Calculated properties

crystal  space group  system  method  remark  result  lab value
trigonal Be1 S4 Te2 Zn5  P3m1, trigonal  -  PET-MAD-S 1.6 (machine-learned potential)  -  elastic stiffness coefficient c44 28.86 GPa; Hill-averaged Poisson ratio 0.283; isotropic aggregate VP 4.869 km s⁻¹; polycrystalline transverse sound velocity 2.679 km s⁻¹; elastic-constant Debye temperature TD 319.8 K  -
orthorhombic Al1 As4 Ga2 In1  Amm2, orthorhombic  -  PET-OMat-S (machine-learned potential)  -  min. optical phonon freq. at Γ (imag. as negative) 38.73 cm^-1  -
orthorhombic Al3 O10 Sc1 Si2  Pnn2, orthorhombic  -  PBEsol  -  ΔHf -3.1 eV atom⁻¹  -
orthorhombic Hg3 Mg1 Se1 Te3  Pmm2, orthorhombic  -  r2SCAN  -  ΔHf -0.4 eV atom⁻¹  -
hexagonal In1 Sb1 Sn1  P6₃mc, hexagonal  -  LDA  -  volume 28 Å³/atom  -
hexagonal Ga4 N3 P1  P6₃mc, hexagonal  -  GW (G₀W₀@r2SCAN)  -  computed VBM–CBM gap 1.9 eV  -
alpha-NbPd₃  -  -1.5% biaxial strain in the (110) plane  optB86b-vdW  -  average DOS within approximately ±0.2 eV of the Fermi level 0.488 states/eV per atom; average Fermi velocity 4.485 10⁵ m/s; strain energy 8.679 meV per atom; average in-plane stress (σxx + σyy)/2 (tensile > 0) -6.067 GPa  -
orthorhombic Cu1 S3 Sc1 Sn1  Cmc2₁, orthorhombic  -  PBEsol  -  ΔHf -1.1 eV atom⁻¹  -
tetragonal hafnium silicate  I4₁/amd, tetragonal  -3% uniaxial strain along [110]  PBEsol  -  volume 11 Å³/atom  unstrained HfSiO4 (I41/amd): volume = 10.73 Å³/atom (diffraction)
trigonal As1 In6 Sb5  P3m1, trigonal  -  PET-OMAD-S (machine-learned potential)  -  Hill shear modulus 20.61 GPa; Young's modulus (Voigt–Reuss–Hill average) 53.32 GPa; elastic stiffness coefficient c11 72.57 GPa; elastic stiffness coefficient c12 26.83 GPa; elastic stiffness coefficient c13 26.28 GPa; elastic stiffness coefficient c33 84.06 GPa  -
Mg2Cd3SSe4  R3m  +1.5% biaxial strain in the (0001) plane  PBEsol  -  strain energy 3.212 meV per atom; average in-plane stress (σxx + σyy)/2 (tensile > 0) 1.281 GPa  -
rhombohedral As1 Li1 Na1 Rb1  R3m, rhombohedral  -  r2SCAN  doubtful: the gap is so narrow that the bands may be inverted  CBM effective mass 0.13 m_0  -
tetragonal Ag4 Co1  I4/m, tetragonal  -  HSE06  -  computed VBM–CBM gap 0.0 eV  -
cubic Mg6 S8 Zr1  Fm-3m, cubic  -  PET-OMAD-S+D3(BJ) (machine-learned potential)  without LO-TO splitting  highest-frequency Γ mode without LO–TO splitting 370 cm^-1  -
cubic Ge1 Si3  Fm-3m, cubic  -  HSE06  -  ΔHf 0.7 eV atom⁻¹  -
hexagonal Cu5 Pd1  P-62m, hexagonal  -  LDA  -  volume 12 Å³/atom  -
orthorhombic Mg1 S1 Se1 Te2 Zn3  Amm2, orthorhombic  -  PBEsol  -  volume 25 Å³/atom  -
ScZr2Al  P4/mmm  -  r2SCAN  -  unit-cell parameter a 4.376 Å; c-axis length 4.381 Å; D_calc 5.034 g/cm³; mean nearest-neighbour distance 3.095 Å  -
LiInC  F-43m  -  PBEsol  -  volume 13 Å³/atom  -
monoclinic Au6 In1  C2/m, monoclinic  -  r2SCAN+SOC  -  volume 18 Å³/atom  -
orthorhombic La2 Mg1 Pt2  Immm, orthorhombic  -  SevenNet-0 (machine-learned potential)  doubtful: it relaxed to a cell whose proportions differ from the given one's by over 8%  bulk modulus K 82 GPa  -
vacancy-ordered double perovskite Cs2TeCl6  Fm-3m  -  PET-OMAD-S (machine-learned potential)  -  volume 32 Å³/atom  volume = 31.69 Å³/atom (diffraction)
tetragonal Al1 Au1 Ni2  P4/mmm, tetragonal  on the lattice of Ni2AuGa  r2SCAN  -  average Fermi velocity 2.710 10⁵ m/s; maximum local spin moment 0.000 Bohr magnetons  -
BaS3  Aea2  -2.4% uniaxial strain along [010]  PBEsol  without LO-TO splitting  highest-frequency Γ mode without LO–TO splitting 470 cm^-1  -
triclinic Ag1 Al1 Ge1 S1 Se3  P1, triclinic  -  HSE06  doubtful  hole effective mass mh* harmonically averaged over directions 1.147 m_0  -
cubic Au3 Mg4 Pt1 Sb4  P-43m, cubic  -  PBEsol  -  volume 22 Å³/atom  -
orthorhombic Ca1 Mg1 Si3  Pmn2₁, orthorhombic  -  PET-MAD-S 1.6 (machine-learned potential)  -  Hill shear modulus 18.09 GPa; Young's modulus (Voigt–Reuss–Hill average) 48.62 GPa; Hill-averaged Poisson ratio 0.344; isotropic aggregate VP 5.902 km s⁻¹; polycrystalline transverse sound velocity 2.881 km s⁻¹; elastic-constant Debye temperature TD 340.6 K  -
hcp Ir  P63/mmc  +1.2% biaxial strain in the (11-20) plane  PET-OMat-S (machine-learned potential)  -  volume 15 Å³/atom  unstrained Ir (Fm-3m): volume = 14.15 Å³/atom (diffraction)
monoclinic Ga4 Se3 Te3  Cm, monoclinic  -  HSE06+D3  -  volume 28 Å³/atom  -
AgIn2NiBiSb  C2  -  r2SCAN  -  D_calc 9.156 g/cm³; mean nearest-neighbour distance 2.869 Å; average distance from Bi to its 15 nearest neighbors 3.358 Å; average distance from Sb to its 15 nearest neighbors 3.344 Å  -
rhombohedral B2 Ge1 O6 Pb1  R-3, rhombohedral  on the lattice of CaB2GeO6  TM  -  computed min. direct gap 4.316 eV  -
triclinic copper tungstate  -  -  PBEsol  not the ground state  spin polarisation of the electronic states near the Fermi level -23.52 %; maximum local spin moment 0.607 Bohr magnetons  ordered moment = 0.67 μB (triclinic cuproscheelite, for Cu)